crystal  space group  case  method  remark  result  expt.
ZnPdTi₂  F4̄3m, #216  Ga substitutional on Zn (GaZn), 1 in 8  SOGGA  doubtful: it includes the strain energy of another functional's geometry  ΔE_sub -0.6 eV  -
Nb₂TiGe₆  C222, #21  neutral vacant Nb site (VNb), 36-atom cell  LDA  -  DOS within ~0.4 eV of EF 0.379 states/eV per atom  -
ordered Sr₀.₅Ca₀.₅BiO₃  R3, #146  -  PBEsol+D3  doubtful: the cell and its end members may not have kept one structure  alloy formation enthalpy from the R3̄ parent compounds SrBiO₃ and CaBiO₃ 3.084 meV/atom  -
FeRuLaP₂  I4̄m2, #119  Hf substitutional on La (HfLa), 1 in 5  PBEsol+DMFT  -  largest persistent d-electron local moment in the paramagnet 0.195 Bohr magnetons; max. instantaneous d moment 1.693 Bohr magnetons  -
ScRbTe₂(112̄0)  P6₃/mmc, #194  10.6 Å film  PBEsol  -  CBM depth below vacuum 3.2 eV  -
CuPd₂Mg₆(112̄0)  P3̄m1, #164  9.1 Å film  HSE06  -  work function φ 3.9 eV  -
CoIn  P6/mmm  (10-10) surface, 10.4 Å film  r2SCAN+rVV10  -  magnetic moment 0.8 Bohr magnetons per atom  -
In₄MgCa₃(110)  P4/mmm, #123  13.1 Å film  r²SCAN  doubtful: the cell's symmetry or starting geometry may have kept it from a lower structure  slab thickness d between the centres of the outermost atoms 11.31 Å  -
MoZnO₄  C2/c, #15  nanosheet, 2 layers  vdW-DF2  -  calculated minimum direct band gap 2.940 eV  bulk MoZnO4 (P2/c): band gap = 3.17 eV (powder, diffuse reflectance)
ScRhCoIn  F-43m  Ag substituting for In, 1 in 8  rev-vdW-DF2  -  DOS within ~0.4 eV of EF 0.596 states/eV per atom  -
IrLaCaSr₂  P4/mmm, #123  neutral vacant Sr site (VSr), 30-atom cell  PBEsol  -  DOS within ~0.4 eV of EF 0.899 states/eV per atom  -
BiIn₂Hg₄Sr₂Sb  Cm, #8  -  r²SCAN  -  density 8.819 g/cm3; mean NN distance 2.975 Å; lattice constant a 12.67 Å; unit cell dimension b 5.119 Å; cell length c 10.17 Å; ∠(a, c) of the conventional cell 118.5 deg  -